First-principles data

Within r²SCAN+D3(BJ)-ATM, LiNbO3-type ZnGeO3 is found to have a static permittivity of 18.
Within HISS+SOC, Tl3SCl in No. 12 is found to have a theoretical smallest direct gap of 1.420 eV.
Within DFT-r2SCAN, ScAl2N3 in No. 44 (remark: without LO-TO splitting) is found to have a top optical phonon of 693 cm-1.
Within DFT-HSE06, CsInMo2O8 in P-3m1 is found to have a lowest optical phonon at the zone centre (negative if imaginary) of 16.01 cm⁻¹.
NbCr2C2N in Amm2 was studied in PET-OMat-S (machine-learned potential), where its energy of formation equals -0.3 eV/atom.
Within DFT-HSE06, RbK2ScCl6 in R-3 is found to have a volume of 33 Å³/atom.
VHfMoC3 in P-3m1 was studied in DFT-PBEsol, where its energy of formation equals -0.5 eV/atom.
Within DFT-PBEsol, CoS in No. 216 (remark: without LO-TO splitting) is found to have a top optical phonon of 415 cm-1.
Within DFT-HSE06, Cd2BrCl5 in No. 5 is found to have a theoretical band gap of 4.0 eV.
BaMn2Sn2 in No. 139 (+2.25% [100]/[001] shear strain) was studied in DFT-PBEsol (remark: doubtful: a reported test of magnetic order or of stability may not show what is said of it; without LO-TO splitting), where its top optical phonon equals 219 cm-1.
Ti6AgIn in No. 200 was studied in r²SCAN+D3(BJ)-ATM, where its volume equals 17 Å³/atom.
Within DFT-PBEsol, β-CoGa (+1% strain applied along the [001] axis) (remark: without LO-TO splitting) is found to have a top optical phonon of 244 cm-1.
GaAl4N5 in No. 87 was studied in DFT-r2SCAN, where its lattice constant a equals 6.446 Å, its lattice constant c equals 4.073 Å, its density equals 4.861 g/cm³, its mean distance to the nearest neighbour equals 2.010 Å, its shortest distance from Ga to its first shell of neighbours equals 2.037 Å and its longest distance from Ga to its first shell of neighbours equals 2.081 Å.
LiHfPtAl in No. 216 was studied in DFT-HSE06, where its lowest optical phonon at the zone centre (negative if imaginary) equals 156.2 cm⁻¹.
Within optB88-vdW, In2ZrF6 in No. 164 is found to have an elastic Debye temperature of 183.9 K.
BeHgZnTe3 in No. 44 was studied in DFT-HSE06, where its energy of formation equals -0.4 eV/atom.
Al4ZnGa in No. 123 was studied in SevenNet-0 (machine-learned potential), where its lowest optical phonon at the zone centre (negative if imaginary) equals -30.90 cm⁻¹.
Measurements on unstrained Cu2O (Pn-3m) find a volume of 12.97 Å³/atom (diffraction). Cu2O in No. 224 (+1.5% strain applied along the [111] axis) was studied in rigid-ion Morse (force field), where its volume equals 13 Å³/atom.
Ga5N3As2 in No. 160 (under biaxial strain of +2% in the (10-10) plane, other dimensions fixed) was studied in DFT-r2SCAN (remark: without LO-TO splitting), where its top optical phonon equals 617 cm-1.
NbW4Mo in No. 12 (-3% strain applied along the [010] axis) was studied in DFT-r2SCAN, where its density of states within about 0.2 eV of the Fermi level equals 0.377 states/eV per atom, its energy relative to the unstrained cell equals 15.28 meV/atom and its uniaxial stress, positive in tension equals -9.870 GPa.
Within MS-PBEl, MoTi4C5 in No. 87 is found to have a density of states within about 0.2 eV of the Fermi level of 0.284 states/eV per atom.
Within DFT-r2SCAN, Y3Rh2Ag in No. 123 (in the unit cell of Sc3Rh2Ag) is found to have a phonon-limited resistivity at 300 K of 13 μΩ cm.
Ca2O2Cl3 in No. 12 was studied in MACE-MPA-0 (machine-learned potential) (remark: doubtful: it relaxed to a cell whose proportions differ from the given one's by over 8%; without LO-TO splitting), where its top optical phonon equals 1083 cm-1.
Zr4CoPd in No. 123 was studied in DFT-HSE06, where its density of states within about 0.2 eV of the Fermi level equals 0.556 states/eV per atom, its spin polarisation near the Fermi level equals -3.53 % and its largest spin moment on one atom equals 1.798 μB.